DFT results

r²SCAN predicts that a phosphorus substitutional on tellurium in silver bismuth telluride (AgBiTe<sub>2</sub>) (R-3m, rhombohedral) (1 out of 14) has a density of states within about 0.4 eV of the Fermi energy of 0.309 states/eV per atom.
r²SCAN gives Sr<sub>3</sub>V<sub>2</sub>O<sub>5</sub>H<sub>2</sub> (Immm, orthorhombic) (remark: not the ground state) a density of states within about 0.4 eV of the Fermi energy of 0.187 states/eV per atom, a spin polarization around the Fermi energy of 99.43 % and a largest local magnetic moment (spin contribution) of 1.469 μB.
r²SCAN-L predicts that Na substituting for Si in Y5Si3 (P63/mcm) (1 in 12) has a density of states within about 0.4 eV of the Fermi energy of 0.706 states/eV per atom.
HSE gives a neutral Nb vacancy (site 2 of 4) in Nb4W3 (P1) (35-atom cell) a density of states within about 0.4 eV of the Fermi energy of 0.687 states/eV per atom.
GGA-PBEsol predicts that a neutral titanium-on-scandium antisite defect (next to 4 Hf and 8 Zr) in ordered ScHf<sub>0.5</sub>Zr<sub>2</sub>Ti<sub>0.5</sub> (P4/mmm, tetragonal) (32-atom supercell) has a density of states within about 0.4 eV of the Fermi energy of 1.453 states/eV per atom.
r²SCAN+rVV10 gives N substituting for B in LaMn2BSi2 (P4/mmm) (1 in 4) a density of states within about 0.4 eV of the Fermi energy of 0.387 states/eV per atom, a spin polarization around the Fermi energy of -24.93 %, a total magnetic moment per cell of 22.24 μB and a largest local magnetic moment (spin contribution) of 2.970 μB.
GFN1-xTB (tight binding) gives a neutral carbon vacancy (site 5 of 5) in NbSi<sub>4</sub>C<sub>5</sub> (P3m1, trigonal) (70-atom supercell) a density of states within about 0.4 eV of the Fermi energy of 0.357 states/eV per atom.
r²SCAN+rVV10 predicts that a neutral gallium-on-manganese antisite defect in CuMn<sub>4</sub>GaSe<sub>8</sub> (I-4m2, tetragonal) (28-atom supercell) has a density of states within about 0.4 eV of the Fermi energy of 0.334 states/eV per atom, a spin polarization around the Fermi energy of 92.66 %, a total magnetic moment per cell of 27.96 μB and a largest local magnetic moment (spin contribution) of 4.100 μB.
GGA-PBEsol predicts that an aluminum substitutional on zinc in HfIr<sub>2</sub>Zn (Fm-3m, cubic) (1 out of 8) (remark: doubtful) has a density of states within about 0.4 eV of the Fermi energy of 0.407 states/eV per atom.
OFR2 predicts that a neutral tantalum-on-tungsten antisite defect in Ta<sub>3</sub>W<sub>2</sub> (I4/mmm, tetragonal) (25-atom supercell) has a density of states within about 0.4 eV of the Fermi energy of 0.956 states/eV per atom.
PBEsol+SOC predicts that Rh<sub>2</sub>CoAl<sub>3</sub> (P4/mmm, tetragonal) has a density of states within about 0.4 eV of the Fermi energy of 0.327 states/eV per atom, a largest local magnetic moment (spin contribution) of 0.301 μB and a largest magnitude of the atomic orbital moment μ<sub>L</sub> of 0.017 μB.
HSE gives a cadmium substitutional on zinc (site 2 of 3) in Ca<sub>6</sub>Zn<sub>5</sub>Ga (C2/m, monoclinic) (1 out of 15) a density of states within about 0.4 eV of the Fermi energy of 0.503 states/eV per atom.
GGA-PBEsol gives a neutral Pt vacancy (5-fold site) in Ca2TaPt3Ge4 (P-4m2) (30-atom cell) a density of states within about 0.4 eV of the Fermi energy of 0.423 states/eV per atom.
r²SCAN predicts that aluminum (Al) (I4/mmm, tetragonal) has a density of states within about 0.4 eV of the Fermi energy of 0.363 states/eV per atom.
SCAN+rVV10 predicts that Pd<sub>8</sub>As<sub>2</sub>P (C2/m, monoclinic) has a density of states within about 0.4 eV of the Fermi energy of 0.332 states/eV per atom.
DFT-LDA predicts that romarchite (tin monoxide) has a density of states within about 0.4 eV of the Fermi energy of 0.053 states/eV per atom.
SOGGA gives a neutral C interstitial in Nb3Zn (Pm-3n) (32-atom cell) a density of states within about 0.4 eV of the Fermi energy of 1.067 states/eV per atom.
r²SCAN predicts that Cl substituting for Se in Y4CuSeS2 (P2/m) (1 in 4) has a density of states within about 0.4 eV of the Fermi energy of 0.501 states/eV per atom.
GGA-PBEsol predicts that HfZr<sub>2</sub>B<sub>6</sub> (P6/mmm, hexagonal) has a density of states within about 0.4 eV of the Fermi energy of 0.096 states/eV per atom.
GGA-PBEsol predicts that a carbon substitutional on nitrogen in antiperovskite La<sub>3</sub>InN (C doping level: 12.5%) has a density of states within about 0.4 eV of the Fermi energy of 0.571 states/eV per atom.
HISS predicts that Zr substituting for La in LaAg3Zn2 (P63/mmc) (1 in 6) has a density of states within about 0.4 eV of the Fermi energy of 0.387 states/eV per atom.
MS0 gives Pd<sub>6</sub>AuCu<sub>2</sub>Sn<sub>3</sub> (Pmmm, orthorhombic) a density of states within about 0.4 eV of the Fermi energy of 0.421 states/eV per atom.
r²SCAN+rVV10 gives a neutral antimony-on-nickel antisite defect (site 4 of 4) in Ni<sub>9</sub>Si<sub>2</sub>Sb (P4/mmm, tetragonal) (48-atom supercell) a density of states within about 0.4 eV of the Fermi energy of 0.615 states/eV per atom.
HSE gives Lu substituting for Y (next to 3 S, 1 Se and 2 Si) in Y4SiSeS2 (P2/m) (1 in 16) a density of states within about 0.4 eV of the Fermi energy of 0.274 states/eV per atom.
HSE predicts that an yttrium substitutional on strontium in infinite-layer SrCuO<sub>2</sub> (1 out of 8) has a density of states within about 0.4 eV of the Fermi energy of 0.130 states/eV per atom.
mTASK predicts that Hf5NbN6 (R32) has a density of states within about 0.4 eV of the Fermi energy of 0.247 states/eV per atom.
HISS gives a neutral silver vacancy (site 4 of 5) in Ag<sub>12</sub>CuIn<sub>3</sub> (P4/mmm, tetragonal) (32-atom supercell) a density of states within about 0.4 eV of the Fermi energy of 0.261 states/eV per atom.
HSE predicts that a copper substitutional on platinum in Sc<sub>3</sub>Pt<sub>2</sub>Au (P4/mmm, tetragonal) (1 out of 8) has a density of states within about 0.4 eV of the Fermi energy of 0.457 states/eV per atom.
r²SCAN predicts that a neutral gallium vacancy in CaNi<sub>2</sub>Ga<sub>2</sub> (I4/mmm, tetragonal) (25-atom supercell) has a density of states within about 0.4 eV of the Fermi energy of 0.580 states/eV per atom.
optB88-vdW predicts that a neutral bismuth-on-copper antisite defect in BaCuBi (P-6m2, hexagonal) (24-atom supercell) has a density of states within about 0.4 eV of the Fermi energy of 0.229 states/eV per atom.
As measured, Ti3Cu4 (I4/mmm) has an ordered moment of 0.17 μB (single crystal, for Ti, 5 K, single-crystal neutron diffraction). GGA-PBEsol gives Ti<sub>3</sub>Cu<sub>4</sub> (I4/mmm, tetragonal) a density of states within about 0.4 eV of the Fermi energy of 0.581 states/eV per atom, a spin polarization around the Fermi energy of 2.26 % and a largest local magnetic moment (spin contribution) of 0.238 μB.
HSE gives LaMo<sub>11</sub>Ir<sub>4</sub> (P1, triclinic) (middle dopant–dopant configuration) (remark: doubtful: the cells may differ in a second way, such as a distortion that only some of them made, so their differences needn't come from the stated change) a density of states within about 0.4 eV of the Fermi energy of 0.752 states/eV per atom.